First-principles data

(001)-oriented Ca₅Au₂ surface [C2/c, #15], 7.6 Å thin film by HSE12s → WF 2.84 eV
Bi2Te [P-3m1], Sn substituting for Bi (site 2 of 3), 1 in 24 by LAK (remark: doubtful: it includes the strain energy of another functional's geometry) → substitution energy E_sub -0.15 eV
TaRh6Pt5 [Cmmm], Ag substituting for Pt (site 2 of 3), 1 in 15 by PET-OMat-S (machine-learned potential) → substitution energy E_sub 1.29 eV
AsNbO₄ [Pc, #7], P_O (site 3 of 4), 1 out of 16 by optB88-vdW → total spin moment m_s of the cell 1 μ_B, largest atomic spin magnetic moment 0.654 μ_B
LaTiNbO₆ [C2, #5], F_O (site 2 of 6), 1 out of 24 by HSE06 hybrid DFT → lattice parameter along the a axis 11.26 Å, unit-cell parameter b 8.865 Å, lattice parameter c 5.260 Å, average of the 2 shortest interatomic distances from the doping site 2.217 Å, relative change in volume per atom 0.984 %
CaF2 [Fm-3m], Nb substituting for Ca, 7.69% Nb by r2SCAN meta-GGA → lattice parameter along the a axis 5.426 Å, average of the 8 shortest interatomic distances from the doping site 2.319 Å, relative change in volume per atom -0.701 %
cesium hexabromotungstate(IV) [Fm-3m, #225] by r2SCAN meta-GGA → average volume per atom 34.7 Å³/atom [experiment: volume = 34.34 Å³/atom (diffraction)]
(11-20)-oriented MgHgI₂ surface [R-3m, #166], 6.1 Å thin film by optPBE-vdW → calculated minimum direct band gap 2.992 eV
Au3Ag12In [P4/mmm] by r2SCAN meta-GGA → lattice parameter along the a axis 4.143 Å, lattice parameter c 16.38 Å
Hf₄NiAl [P4/mcc, #124], neutral V_Hf, 24 atoms per supercell by r2SCAN meta-GGA → average displacement of first-nearest-neighbor atoms away from the defect site -0.083 Å, maximum host-atom displacement 1.052 Å
SnSi₂Ge₃ [Pm, #6] by r2SCAN meta-GGA → calculated maximum gap around the Fermi energy 0.337 eV, calculated energy of the lowest unoccupied state relative to the highest occupied state 0.337 eV
MgCd₇Ga [Fmm2, #42] by DFT (PBEsol) → mean nearest-neighbour (NN) distance of gallium for a coordination number of 12 3.061 Å
(010)-oriented Pb₅HgTe₆ surface [C2/m, #12], 6.8 Å thin film by r2SCAN meta-GGA → VBM depth below vacuum 4.39 eV
Mo₄Rh₅Zn [P4/mmm, #123] by DFT (PBEsol) → single-crystal elastic constant C33 405.8 GPa, single-crystal elastic constant C44 173.9 GPa, isotropic Poisson ratio (VRH) 0.273, v_L (polycrystal) 6.377 km s⁻¹, polycrystalline shear wave velocity 3.563 km s⁻¹, Θ_D (elastic) 489.3 K
In₃AlN₂As₂ [Cm, #8], Ge_In (next to 1 N), 1 out of 12 by r2SCAN meta-GGA → lattice parameter along the a axis 14.21 Å, unit-cell parameter b 3.711 Å, lattice parameter c 6.640 Å, average distance from the dopant site to its nearest neighbor 1.906 Å, relative change in volume per atom -1.042 %
(110)-oriented TiTaNbRu₃ surface [P4mm, #99], 6.5 Å thin film by HSE06 hybrid DFT (remark: doubtful: it includes the strain energy of another functional's geometry) → surface energy 2.64 J/m²
rhombohedral LaGaO3 [R-3c], V substituting for Ga, 1 in 8 by r²SCAN+D3(BJ)-ATM → total spin moment m_s of the cell 2 μ_B, largest atomic spin magnetic moment 1.592 μ_B
Cd₂Zn₄STe₅ [P1, #1] by r2SCAN meta-GGA → calculated maximum gap around the Fermi energy 1.350 eV, calculated energy of the lowest unoccupied state relative to the highest occupied state 1.350 eV
rock-salt AgBr [Fm-3m] by HSE06@PBE → calculated minimum direct band gap 3.611 eV [experiment: AgBr (phase not stated): smallest direct gap = 4.44 eV (4.2 K, exciton peak plus binding energy, optical absorption)]
Sc₃C₂Sb [P6₃/mmc, #194], neutral V_Sb, 36 atoms per supercell by DFT-LDA (remark: doubtful: the average over energy may be far from the value at the Fermi level itself, and can even change the other way) → density of states within about 0.4 eV of the Fermi energy 0.529 states/eV per atom
(10-10)-oriented MnPtF₆ surface [R-3, #148], 6.0 Å thin film by r²SCAN+rVV10 (remark: not the ground state) → net magnetic moment μ 0.56 μB/atom
(110)-oriented VNbO₄ surface [C2/m, #12], 11.0 Å thin film by PBEsol+DMFT → maximum long-time d-shell magnetic moment in the paramagnetic phase 1.945 μ_B, largest instantaneous d-electron local moment 2.148 μ_B
As₂SSe₂ [R-3m, #166], atomically thin sheet, layer count 3 by PBEsol+D3(BJ) → cleavage energy E_cl 0.73 J/m²
Ag₂TeSO₆ [Cm, #8] by r²SCAN+D3(BJ) → average volume per atom 15.6 Å³/atom
Ti₄Pt₄Ge₃Si [Cm, #8], neutral Pt_Ge (site 1 of 3), 36 atoms per supercell by r²SCAN+D3(BJ)-ATM → largest atomic spin magnetic moment 0.251 μ_B
AgCuAlGaSe4 [Pm] by PET-MAD-S 1.6 (machine-learned potential) → B_0 61 GPa
Sr3FeCu2O9 [P-3], neutral Sr vacancy (site 2 of 2), 45-atom cell, from the pure elements by r2SCAN meta-GGA → ΔE_f 9.96 eV
Pt₂PdIn₄, slab cut parallel to the (10-11) plane, thickness ≈ 7 Å, indices referred to the ordered cell, Mg substituted for the outermost In by DFT (PBEsol) → WF 3.74 eV
Y₄ScSe₄ [I4/m, #87], La_Y, 1 out of 16 by vdW-DF3-opt1 (remark: doubtful: it includes the strain energy of another functional's geometry) → substitution energy E_sub -0.05 eV
Mn₂Hf₂ZrS₈ [C2, #5] by DFT (PBEsol) → net magnetic moment μ 0.75 μB/atom
YPd₃Se₄ [Pm-3n, #223], neutral Hᵢ, 32-atom simulation cell, with respect to the elemental phases by HSE06 hybrid DFT (remark: doubtful: it includes the strain energy of another functional's geometry) → ΔE_f 1.92 eV
MoGe11N16 [P2/m] by HSE06 hybrid DFT (remark: doubtful: the run may have ended in a false, metastable or unconverged electronic or spin state) → calculated maximum gap around the Fermi energy 0.790 eV, calculated energy of the lowest unoccupied state relative to the highest occupied state 0.000 eV